formula; symmetry; case; theory; remark; volume [Å³/atom]; lab value
Zn2SeTe; P3m1; -; MACE-MPA-0 (machine-learned potential); -; 27; -
CaAgZn; C2/m, No. 12; (001) biaxial strain, ε = -1.5%; PET-OMAD-S (machine-learned potential); -; 21; -
IrMoO5; Amm2, No. 38; (001) biaxial strain, ε = +0.8%; SevenNet-0 (machine-learned potential); -; 14; -
Al2PAs; P3m1; +3.6% biaxial strain in the (0001) plane; PBEsol+D3(BJ); -; 22; -
Li2CrSe2; P-4m2, No. 115; -; DFT (PBEsol); -; 20; -
tin telluride; P63/mmc, No. 194; starting from the NiAs-type structure; PET-OMAD-S (machine-learned potential); -; 32; SnTe (Fm-3m): volume = 31.55 Å³/atom (diffraction)
Hf2TiO6; P-3m1; -; MACE-MPA-0 (machine-learned potential); -; 10; -
B1 barium selenide; -; -; MS2; -; 36; volume = 35.94 Å³/atom (diffraction)
Ti3P2S3; P-62m, No. 189; -; PET-OMAD-S (machine-learned potential); -; 16; -
TaNb5P6; Imm2, No. 44; (010) biaxial strain, ε = +2.4%; DFT (PBE); -; 16; -
WMo3N2; Imm2, No. 44; -; r2SCAN meta-GGA; -; 12; -
Mo2S3Se; Cm, No. 8; -; PBE+D3(BJ); -; 18; -
In2GaSc3N6; Cm, No. 8; -; DFT (PBEsol); -; 14; -
4H-silicon carbide; -; P = 5 GPa; MEAM (force field); -; 10; SiC (R3m) at ambient pressure: volume = 10.35 Å³/atom (diffraction)
YB12; Fm-3m; -; DFT (PBEsol); -; 8; volume = 8.11 Å³/atom (diffraction)
Cd2Hg2SeSTe2; Pmm2; -2.25% biaxial strain in the (010) plane; Stillinger-Weber (force field); -; 29; -
β-germanium nitride; P63/m, No. 176; uniaxially strained by +1.5% along [1-100]; DFT (PBEsol); -; 12; -
TaMoCo6; P4/mmm; at 7.5 GPa; EAM (force field); -; 12; -
Ge2Y2Te5; P-3m1, No. 164; -; rev-vdW-DF2; -; 31; -
Ni9Sn2Sb; I4/mmm; -3% uniaxial strain along [100]; DFT (PBE); -; 13; -
W3Mo2; C2/m, No. 12; (001) biaxial strain, ε = -1.6%; DFT (PBEsol); -; 15; -
Nb3Ru2Al7; Fmmm, No. 69; (100) biaxial strain, ε = -1.5%; DFT (PBEsol); -; 15; -
rock-salt GeS; Fm-3m; at 2.5 GPa; optB88-vdW; -; 20; GeS (Pnma) at ambient pressure: volume = 20.48 Å³/atom (diffraction)
NbW; R-3m, No. 166; -; PET-OMat-S (machine-learned potential); -; 17; -
TlTi5Se8; C2/m, No. 12; P = 3 GPa; GFN1-xTB (tight binding); doubtful: it relaxed to a cell whose proportions differ from the given one's by over 8%; 19; TlTi5Se8 (C2/m) at ambient pressure: volume = 21.22 Å³/atom (diffraction)
Sn2SSe3; P-3m1, No. 164; -; r2SCAN+D3(BJ); -; 25; -
AlBN2; P3m1; +2.4% uniaxial strain along [0001]; CHGNet 0.3.0 (machine-learned potential); -; 8; -
Ba3ZrTi2O9; Pmm2, No. 25; uniaxially strained by +2% along [001]; DFT (PBEsol); -; 14; -
GaPb; R-3m, No. 166; -; PET-OMAD-S (machine-learned potential); -; 25; -
Ti3P2Se3; P-62m; -; DFT (PBE); -; 18; -
rocksalt hafnium carbide; -; -; optB88-vdW; -; 13; -
Cu6ZnGe; P-6m2; -0.8% biaxial strain in the (0001) plane; PET-OMAD-S (machine-learned potential); -; 12; -